Simulation summary

wurtzite beryllium telluride in P63mc, hexagonal / HSE06 hybrid DFT / net magnetization 0.0 μB/atom
CsCl-type ThBi / DFT (PBE) / calculated band gap 0.0 eV
Be-doped GaAs (10^19.83 cm⁻³) grown at 875 °C with an anion share of 0.6 / VASP (PBEsol with hybrid band edges) / log₁₀ of the free-hole density n_h in cm⁻³ 19.83 / acceptor binding energy 0.0202 eV / log10 dopant solubility [cm^-3] 20.33 / dopant supersaturation -0.193 eV
CaCu5-type LaCu5 in P6/mmm / r2SCAN meta-GGA / mean atomic volume 16 Å³/atom
H3CO–Si(NH)–CH2–Si–H dimer / VASP (PBE, initial state) / Si 2p core-level shift of the right atom -0.03 eV
protactinium carbide in Cmcm, orthorhombic / r²SCAN+rVV10 / net magnetization 0.0 μB/atom
I7 Rb1 in Pc, monoclinic / HSE06 hybrid DFT / calculated band gap 2.1 eV
F6 La1 Pb1 Tl1 in P-6, hexagonal / r2SCAN meta-GGA / calculated direct band gap 4.43 eV
α-KHF2 in I4/mcm / HSE06 hybrid DFT / calculated direct band gap 9.53 eV
Cu1 Sc2 Se4 Tl1 in R3m, rhombohedral, element: Cu, temperature: 600, vacancies: 0 / PET-MAD, by classical dynamics / universal-potential MD activation energy Q for copper diffusion in the ideal crystal 0.28 eV
Mg-doped (10^16.2 cm⁻³) AlN alloyed with 6% GaN and grown at 1200 °C with an anion share of 1 / VASP (PBEsol) / acceptor binding energy 0.250 eV
lead diselenide (213) surface in I4/mcm, tetragonal / r²SCAN+rVV10 / surface energy γ 0.5 J m-2
TlGeIO6 in P312 / r2SCAN meta-GGA / mean atomic volume 16 Å³/atom
InP with 5.5×10¹⁶ cm⁻³ Cd at +0.6% strain / VASP (PBEsol) / impurity binding energy 36.1 meV / rms radius r_rms 2.81 nm / carrier freeze-out temperature 132 K
Co1 Si1 Th1 in I41md, tetragonal / r²SCAN+rVV10 / net magnetization 0.2 μB/atom
Rb2PtI6 in Fm-3m / r²SCAN+rVV10 / net magnetization 0.0 μB/atom
I2 La2 P1 in P-3m1, trigonal / vdW-DF3-opt2 / mean atomic volume 35 Å³/atom
In1 K2 O4 Y1 in P2/m, monoclinic / r2SCAN meta-GGA / shallow-donor binding energy in the hydrogenic effective-mass approximation 52.14 meV / orbit radius of a donor electron in the hydrogenic model 11.9 Å / static dielectric constant for point-charge screening 11.6
H|Si4|H with 21×10¹² holes per cm² / VASP (PBE, rigid bands) / bandgap Stark shift -28 meV / applied gate bias -1.85 V / capacitance-equivalent thickness (CET) 1.78 nm
RaNiSi in C2/m, (001) surface, no spin / r2SCAN meta-GGA / work function φ 1.8 eV
F5 Pb2 Rb1 in Cccm, orthorhombic / r2SCAN meta-GGA / mean atomic volume 21 Å³/atom
polar HfO2 with an O_3c vacancy next to Ti (Δμ(O) = −2 eV) / VASP (HSE06 single points, Freysoldt) (remark: Fermi level 2 eV below the conduction edge) / defect formation energy 3.99 eV
Li2 Mo1 O6 Zr1 in R3, rhombohedral / r²SCAN+rVV10 / mean atomic volume 11 Å³/atom
Na3AlF6 in P21/c / r2SCAN meta-GGA / mean atomic volume 12 Å³/atom; vs measured: volume = 11.75 Å³/atom (diffraction)